Simulation summary

Sr2ZnO2Cl2 (C2/m, No. 12) by DFT-LDA (remark: doubtful: it includes the strain energy of another functional's geometry) → formation energy -2.53 eV/atom
Ta2W5 (R-3m, No. 166) by EAM (force field) → volume 16.4 Å³/atom
Mg2Cu6C (Fm-3m, No. 225) by PET-MAD-S 1.6 (machine-learned potential) → shear modulus (Hill average) 22.56 GPa, Young's modulus (Hill average) 63.63 GPa, elastic constant C11 150.9 GPa, elastic constant C12 102.3 GPa, elastic constant C44 21.47 GPa, Poisson's ratio (Hill average) 0.410
SrBeSbH (P3m1, No. 156), +3% [0001] uniaxial strain by SOGGA11 (remark: without LO-TO splitting) → highest zone-center phonon 1404 cm-1
AlGaSnI6 (R3, No. 146) by SevenNet-0+D3(BJ) (machine-learned potential) → shear modulus (Hill average) 4.86 GPa, Young's modulus (Hill average) 12.97 GPa, elastic constant C11 24.79 GPa, elastic constant C12 9.62 GPa, elastic constant C13 8.37 GPa, elastic constant C33 16.72 GPa
Cd2Zn2S3Te (R3m), -3% biaxial strain in the (0001) plane, other dimensions held by DFT (PBEsol) → lowest optical phonon at the zone centre (negative if imaginary) 11.46 cm⁻¹
Pb2SSe (C2/m), -3% biaxial strain in the (001) plane, other dimensions held by DFT (PBEsol) (remark: without LO-TO splitting) → highest zone-center phonon 231 cm-1
scheelite lutetium niobate (I41/a, No. 88), (001) biaxial strain, ε = +1% by DFT (PBEsol) → energy relative to the unstrained cell 2.599 meV/atom, mean in-plane stress, positive in tension 3.495 GPa
CdAt3 (C2, No. 5) by DFT-LDA → elastic Debye temperature 85.08 K
RbBrF2 (P63/mmc, No. 194), +2% (0001) biaxial strain, out-of-plane dimension fixed by HSE06 hybrid DFT (remark: without LO-TO splitting) → highest zone-center phonon 507 cm-1
KTlCu2BrCl3 (P1, No. 1) by DFT (PBEsol) → electron effective mass 3.04 m_e
orthorhombic bismuth metasilicate (Cmc21, No. 36), -1% [100] uniaxial strain by r2SCAN meta-GGA → longest distance from Si to its first shell of neighbours 1.666 Å, mean transverse strain 0.249 %
SrPdCu4 (F-43m, No. 216) by DFT-LDA (remark: doubtful: it includes the strain energy of another functional's geometry) → formation energy -0.07 eV/atom
Ti2Mo2Se5Te3 (P3m1), +3% biaxial strain in the (0001) plane, other dimensions held by r2SCAN+rVV10 → mean distance to the nearest neighbour 2.625 Å, shortest distance from Mo to its first shell of neighbours 2.589 Å, longest distance from Mo to its first shell of neighbours 2.743 Å
AlRh2Ni (P4/mmm, No. 123) by HSE06 hybrid DFT (remark: doubtful: a missing or small moment may come from starting with too little spin, or none) → volume 12.6 Å³/atom
Cs2SI4 (I4/mmm, No. 139) by SCAN+rVV10 → formation energy -1.13 eV/atom
Ta2NbMo3 (R-3m, No. 166) by r2SCAN meta-GGA → formation energy 0.02 eV/atom
Co4Ni (Immm, No. 71) by HSEsol → density of states within about 0.2 eV of the Fermi level 0.324 states/eV per atom, spin polarisation near the Fermi level -29.65 %, largest spin moment on one atom 2.117 μB
Pb3Sn3Se2Te4 (C2/m, No. 12), (010) biaxial strain, ε = -3% by r2SCAN meta-GGA → lattice constant a 19.02 Å, lattice constant b 4.558 Å, lattice constant c 8.740 Å, density 7.432 g/cm³, mean distance to the nearest neighbour 3.046 Å, shortest distance from Se to its first shell of neighbours 2.978 Å
anti-ReO3 copper(I) nitride, (001) biaxial strain, ε = +1.5% by r2SCAN meta-GGA → calculated smallest direct gap 0.856 eV [lab value: Cu3N (Pm-3m): smallest direct gap 2.22 eV (film, deposited at N2 flow ratio 0.7, 5.0 Pa, Tauc plot)]
Ba2CoGa (R3m, No. 160), keeping the Ba2PtGa lattice by TM (remark: doubtful) → mean Fermi velocity 1.782 10⁵ m/s
ScInAl2N4 (C2/m, No. 12) by PET-OMat-S+D3(BJ) (machine-learned potential) (remark: without LO-TO splitting) → highest zone-center phonon 652 cm-1
Li2CdSnSe4 (I-42m, No. 121) by HISS → volume 25.8 Å³/atom [lab value: Li2CdSnSe4 (Pna21): volume 25.80 Å³/atom (293 K, diffraction)]
Cd2HgZnS3Se (Pm, No. 6) by DFT (PBEsol) → formation energy -0.54 eV/atom